formula; symmetry; functional; cell volume per atom [Å³/atom]; measured
TaZr2Se2S3Te; Cm; vdW-DF3-opt1; 23; -
Cd4ZnSeSTe3; Cm; Stillinger-Weber (force field); 29; -
Sn2InPd8; Immm; PBEsol; 16; -
InAg3; Fmmm; r2SCAN; 18; InAg3 (Pm-3m): volume = 17.79 Å³/atom (diffraction)
ordered Hf0.5Ti0.5N; Pmmn; r2SCAN; 11; -
Zn3MgSe3Te; P3m1; PET-OMAD-S (machine-learned potential); 25; -
Mo2V2Si7Ge; Cm; PBEsol; 13; -
Sc2PSbO8; Cmmm; SevenNet-0 (machine-learned potential); 11; -
WTaN; P3m1; PET-OMAD-S (machine-learned potential); 13; -
MgSbSe2Br; C2/m; HSE06; 27; -
Al2Fe3; Fdd2; MACE-MPA-0 (machine-learned potential); 12; -
Sr2Pb4TeSe5; C2/m; PBEsol; 30; -